Computed values

crystal; symmetry; case; method; remark; result; observed
InGaZnO4; R3m, rhombohedral; -; DFT-PBEsol; without LO-TO splitting; highest phonon wavenumber at q = 0 (without LO–TO splitting) 625 cm-1; -
Sc4In3YN8; Pm, monoclinic; +0.8% biaxial strain in the (001) plane; DFT-r2SCAN; -; "strain-induced change in total energy 1.928 meV/atom; mean biaxial stress (tension positive) 3.441 GPa"; -
ordered Ta0.5Nb0.5C; C2/m, monoclinic; R-3m order; DFT-PBE; -; volume 11.2 A^3/atom; -
ordered W0.25Mo0.75STe; Pm, monoclinic; +3% biaxial strain in the (001) plane; rev-vdW-DF2; -; volume 22.8 A^3/atom; -
ordered Nb0.5Ta0.5; P4/mmm, tetragonal; -; DFT (LDA); -; electronic density of states near the Fermi level (within about 0.2 eV) 1.233 states/eV per atom; -
Ge2ScSb3Te4Se4; Cm; -; DFT-PBEsol; -; heat of formation -0.29 eV/atom; -
Y2ZnCrO6; P21/c, monoclinic; -; PBE+U; -; "a 5.324 Å; b-axis length 5.636 Å; unit-cell edge length c 9.218 Å; β (conventional cell) 124.2 °"; -
LaZn2; Imma, orthorhombic; +1.6% biaxial strain in the (001) plane; DFT-PBEsol; -; "electronic density of states near the Fermi level (within about 0.2 eV) 0.758 states/eV per atom; strain-induced change in total energy 2.581 meV/atom; mean biaxial stress (tension positive) 1.328 GPa"; -
RuV4TaO12; Cmmm, orthorhombic; -; DFT-PBE; -; volume 10.4 A^3/atom; -
MnFeAs; P-62m, hexagonal; +1% biaxial strain in the (0001) plane; DFT-PBEsol; -; "a 6.267 Å; unit-cell edge length c 3.305 Å; density 8.228 g/cm^3; mean nearest-neighbour distance 2.391 Å; shortest As–neighbor distance in the first coordination shell 2.318 Å; maximum distance from As to its first-shell neighbors 2.528 Å"; unstrained MnFeAs (P-62m): a = 6.263, c = 3.544 Å (diffraction)
Pb2HfSnTe6; P-3m1, trigonal; at 3 GPa; optB86b-vdW; -; electronic density of states near the Fermi level (within about 0.2 eV) 0.577 states/eV per atom; -
BaCaZr2O6; Amm2; -; rigid-ion Morse (force field); without LO-TO splitting; highest phonon wavenumber at q = 0 (without LO–TO splitting) 910 cm-1; -
Cd3S2Se; Cm; -2.25% biaxial strain in the (100) plane; DFT (LDA); -; "hole effective mass (harmonic mean over directions) 0.220 m_e; strain-induced change in total energy 5.745 meV/atom; mean biaxial stress (tension positive) -1.612 GPa"; -
ordered Si0.5Ge0.5; R-3m, rhombohedral; -1% uniaxial strain along [11-20]; DFT-PBE; -; calculated lowest direct bandgap 0.809 eV; -
Cd3Sn5Se8; Fmm2, orthorhombic; -; LAK; doubtful; electronic density of states near the Fermi level (within about 0.4 eV) 0.117 states/eV per atom; -
NiAs-type MoN; -; -; revTPSS; -; "electronic density of states near the Fermi level (within about 0.2 eV) 0.462 states/eV per atom; mean Fermi velocity ⟨v_F⟩ 7.153 10⁵ m/s"; -
MnZnSe2; C2/m; -; PET-OMat-S (machine-learned potential); -; "Hill-averaged shear modulus G_H 13.08 GPa; Young's modulus E in the Hill approximation 36.78 GPa; Poisson's ratio ν_H in the Hill approximation 0.406; isotropic aggregate V_P 3.763 km s⁻¹; transverse acoustic velocity v_T in polycrystalline form 1.500 km s⁻¹; Debye temperature from elastic wave velocities 186.8 K"; -
ThCr2Si2-type LaCo2P2; I4/mmm; -; DFT-PBEsol; -; "D(E_F) 0.761 states/eV per atom; spin polarization around the Fermi energy 46.26 %; max. atomic spin moment m_s 0.374 μB"; ordered moment = 0.46 μB (single crystal, for Co, 2 K, spontaneous magnetisation per Co)
Cd2Zn4S3Te3; Cm, monoclinic; +1% biaxial strain in the (001) plane; DFT-r2SCAN; -; volume 26.0 A^3/atom; -
ordered Cs0.5Rb0.5Cl0.75Br0.25; P4mm, tetragonal; -; PBE+D4; -; electron effective mass m* 0.35 m_e; -
ordered CdS0.25Se0.5Te0.25; P3m1, trigonal; P3m1 order with 20% unlike pairs; DFT-PBEsol; -; calculated band gap E_g 0.00 eV; -
NiPS3; -; freestanding sheet; DFT-PBEsol; not the ground state; work function φ 5.18 eV; -
LaYGeI2; -; freestanding sheet; HSE06@PBE; -; calculated band gap E_g 0.74 eV; -
Sr6GaN5; P63/mcm, hexagonal; -; DFT-PBEsol; -; "a 6.630 Å; unit-cell edge length c 12.90 Å; density 4.500 g/cm^3; mean nearest-neighbour distance 2.345 Å"; a = 6.667, c = 13 Å (173 K, diffraction)
WC-type WN; -; +1.6% uniaxial strain along [1-100], other dimensions held; SevenNet-0 (machine-learned potential); -; min. optical phonon freq. at Γ (imag. as negative) 294.0 cm-1; -
Ba3Ga3Si2VO14; P321, trigonal; -; LAK; doubtful; hole effective mass (harmonic mean over directions) 3.210 m_e; -
Cu2CoSn; Fm-3m; at 4 GPa; DFT-r2SCAN; doubtful: the cells may be in different spin or electronic states, so their differences needn't come from the stated change; "electronic density of states near the Fermi level (within about 0.2 eV) 0.307 states/eV per atom; mean Fermi velocity ⟨v_F⟩ 7.367 10⁵ m/s; spin polarization around the Fermi energy -21.54 %; max. atomic spin moment m_s 1.758 μB"; -
cubic BaZrO3; Pm-3m, cubic; -1.5% biaxial strain in the (001) plane; DFT-PBE; -; "min. optical phonon freq. at Γ (imag. as negative) 87.50 cm-1; ⟨ε_∞⟩ 4.873"; unstrained BaZrO3 (Pm-3m): electronic permittivity = 4
Cr4ZnSnC2; P-6m2, hexagonal; -; SevenNet-l3i5 (machine-learned potential); -; heat of formation -0.10 eV/atom; -
Fe; Fm-3m, cubic; -; DFT (LDA); doubtful; "electronic density of states near the Fermi level (within about 0.2 eV) 1.599 states/eV per atom; mean Fermi velocity ⟨v_F⟩ 3.825 10⁵ m/s"; -
TiSi3O8; C2, monoclinic; on the lattice of GeSi3O8; DFT-HSE06; -; calculated lowest direct bandgap 6.416 eV; -
perovskite CsCaCl3; -; +3% biaxial strain in the (110) plane, other dimensions held; DFT-PBEsol; -; calculated band gap E_g 4.93 eV; -